BaFe2P2I2 [Immm]; GGA-PBEsol (remark: doubtful: the cells may differ in a second way, such as a distortion that only some of them made, so their differences needn't come from the stated change); V/N: 26.2 Å3/atom
monoclinic RuMn₃O₈ [Pm]; GGA-PBE (remark: not the ground state; doubtful); V/N: 10.7 Å3/atom
cubic Sb [Pm3̄m]; r²SCAN+D3(BJ); V/N: 28.7 Å3/atom [measured: volume 31.55 Å³/atom (diffraction)]
α-WO₃ [P4/ncc], +1.5% strain applied along the [110] axis; CHGNet 0.3.0 (machine-learned potential); V/N: 14.6 Å3/atom [measured: unstrained WO3 (P4/ncc): volume 13.74 Å³/atom (diffraction)]
hexagonal TiTaS₄ [P6̄m2], at a pressure of 0.5 GPa; rev-vdW-DF2; V/N: 19.0 Å3/atom
KAlF4 [I-4m2]; GGA-PBE; V/N: 16.8 Å3/atom [measured: KAlF4 (P4/mbm): volume 13.04 Å³/atom (diffraction)]
orthorhombic SnSi₂O₆ [C222]; GGA-PBE; V/N: 16.6 Å3/atom
delafossite CuScO₂ [R3̄m]; SevenNet-0 (machine-learned potential); V/N: 13.0 Å3/atom [measured: volume 12.75 Å³/atom (diffraction)]
cubic perovskite PbTiO₃; GGA-PBEsol; V/N: 12.1 Å3/atom [measured: PbTiO3 (P4mm): volume 12.68 Å³/atom (298 K, diffraction)]
Sn5SiGe6 [P31m]; GFN1-xTB (tight binding); V/N: 27.2 Å3/atom
B-Ta₂O₅; GGA-PBEsol; V/N: 12.0 Å3/atom [measured: Ta2O5 (Pmmm): volume 12.73 Å³/atom (diffraction)]
Ga2AlP3 [C222], -3% biaxial strain in the (010) plane; GGA-PBE; V/N: 20.1 Å3/atom
rhombohedral TiIrO₃ [R3̄]; PET-OMat-S (machine-learned potential); V/N: 11.0 Å3/atom
rhombohedral Ga₃AlO₆ [R3], biaxially strained by -1% in the (0001) plane; GFN1-xTB (tight binding); V/N: 10.2 Å3/atom
Fe3NiB4 [Imm2]; SevenNet-l3i5 (machine-learned potential); V/N: 8.0 Å3/atom
trigonal Cd₂BeS₂Se [P3m1]; GGA-PBE; V/N: 23.0 Å3/atom
Cd3HgTe4 [Cm], +2% biaxial strain in the (100) plane; Stillinger-Weber (force field); V/N: 34.7 Å3/atom
orthorhombic WTiO₄ [Cmmm], +1% strain applied along the [001] axis; GGA-PBEsol; V/N: 10.8 Å3/atom
rhombohedral K₂Fe₃ZrF₁₂ [R3̄m]; PBE+U; V/N: 17.8 Å3/atom
Hf3ZrTi2N6 [Pm], -1.5% biaxial strain in the (001) plane; GGA-PBE; V/N: 10.9 Å3/atom
Sn [Ia-3]; GGA-PBE; V/N: 33.3 Å3/atom [measured: Sn (I41/amd): volume 27.05 Å³/atom (diffraction)]
monoclinic Sb₂O₄Se [C2/m], at a pressure of 6 GPa; GGA-PBEsol; V/N: 20.2 Å3/atom
monoclinic YSc₆InN₈ [C2/m], biaxially strained by +3% in the (001) plane; GGA-PBEsol; V/N: 12.3 Å3/atom
rock-salt GeTe; PW91; V/N: 27.2 Å3/atom [measured: volume 27.16 Å³/atom (diffraction)]